DFT results

GaAlAsBi in I2₁2₁2₁, #24 / PET-OMAD-S (machine-learned potential) / incompressibility: 51 GPa
PdAg₃ in P6̄m2, #187 / r2SCAN+rVV10 / incompressibility: 130 GPa
CrFePt₃Ni₃ in P4̄m2, #115 / MACE-MPA-0 (machine-learned potential) / incompressibility: 213 GPa
Ag₂BiPS₄ in C2/m, #12 / PET-OMat-S+D3(BJ) (machine-learned potential) / incompressibility: 73 GPa
MnNi₂ in I4/mmm, #139 / MEAM (force field) (remark: not the ground state) / incompressibility: 167 GPa
α-cristobalite SiO₂ / GGA-PBEsol / incompressibility: 24 GPa; vs expt.: bulk modulus = 16.4 GPa (Hill average of Brillouin-scattering elastic constants)
InGaSeTe in R3m, #160 / LDA / incompressibility: 29 GPa
NbHf₂C₂N in P3m1, #156 / MACE-MPA-0 (machine-learned potential) / incompressibility: 279 GPa
LaB₆ in Pm3̄m, #221, on the lattice of YB6 / GGA-PBEsol / incompressibility: 210 GPa; vs expt.: unstrained LaB6 (CaB6 type, Pm-3m): bulk modulus = 173 GPa
L21 TaFe₂Al / r2SCAN+rVV10 / incompressibility: 244 GPa
PbGeSi4 in Imm2 / PET-MAD-S 1.6 (machine-learned potential) / incompressibility: 69 GPa
In₆Se₇ in P2₁/m, #11 / PET-MAD-S 1.6 (machine-learned potential) / incompressibility: 39 GPa
Ga4PAs2Sb in Pm / GGA-PBE / incompressibility: 58 GPa
MoCu in P4/mmm, #123 / MACE-MPA-0 (machine-learned potential) / incompressibility: 232 GPa
Ca₂TiSnO₆ in Fm3̄m, #225 / LAK (remark: doubtful: the cell is unstable against strain in DFT) / incompressibility: 181 GPa
SnGeSi₂O₈ in C2, #5 / GGA-PBEsol / incompressibility: 14 GPa